tetragonal AgPH2S (P-4) / r²SCANh / volume 19.3 Å³/atom
orthorhombic Rh2BeO4 (Pnma) / r²SCANh / volume 9.6 Å³/atom
orthorhombic BeGeN2 (Pna21) / DFT-r2SCAN / volume 9.2 Å³/atom
tetragonal Zr18CsSi18Te18 (I4/mmm) / r²SCAN+rVV10 / volume 27.5 Å³/atom
rhombohedral Ni3Co10Si30 (R-3m) / DFT-r2SCAN / volume 13.1 Å³/atom
tetragonal MoCu2Te4 (I-42m) / r²SCAN+rVV10 / volume 27.6 Å³/atom
tetragonal Zn4PS2Cl (I-4) / DFT-HSE06 / volume 21.1 Å³/atom
cubic Ti7CaN8 (Fm-3m) / DFT-r2SCAN / volume 9.9 Å³/atom
monoclinic Ga2TlLi3O6 (Pc) / r²SCAN+rVV10 / volume 11.4 Å³/atom
trigonal UGd2O6 (P-3m1) / DFT-r2SCAN / volume 13.2 Å³/atom
rhombohedral ZrHf3RbN5 (R3m) / DFT-r2SCAN / volume 13.4 Å³/atom
triclinic SnBe8Mg3Te12 (P1) / HSEsol / volume 25.4 Å³/atom
Zr2N2Po (P21/m) / r²SCAN+rVV10 / volume 18.9 Å³/atom
monoclinic vanadium pentoxide (C2) / DFT-HSE06 / volume 17.7 Å³/atom; vs experimental value: V2O5 (Pmmn): volume 12.80 Å³/atom (292 K, diffraction)
rhombohedral Ti2ZnO4 (R3m) / DFT-r2SCAN / volume 10.8 Å³/atom
trigonal CrGa2Te4 (P-3m1) / r²SCAN+rVV10 / volume 29.5 Å³/atom
cubic antiperovskite InNi3C / DFT-r2SCAN / volume 11.3 Å³/atom
YMgAlGeO6 (C2/c) / DFT-r2SCAN / volume 11.1 Å³/atom
monoclinic ReMoCsO7 (Cc) / r²SCAN+U+rVV10 / volume 15.8 Å³/atom
monoclinic Pd5B2 (C2/c) / DFT-r2SCAN / volume 12.4 Å³/atom; vs experimental value: volume 12.29 Å³/atom (diffraction)
Sr3NiCu2 (Pnma) / DFT-r2SCAN / volume 27.3 Å³/atom
tetragonal strontium carbide (P42/mmc) / DFT-r2SCAN / volume 19.9 Å³/atom; vs experimental value: SrC2 (I4/mmm): volume 19.09 Å³/atom (diffraction)
hexagonal Al3RbCs2Si3 (P63/mcm) / DFT-r2SCAN / volume 32.0 Å³/atom
rhombohedral Cd2Ca3O5 (R-3m) / r²SCAN+rVV10 / volume 13.3 Å³/atom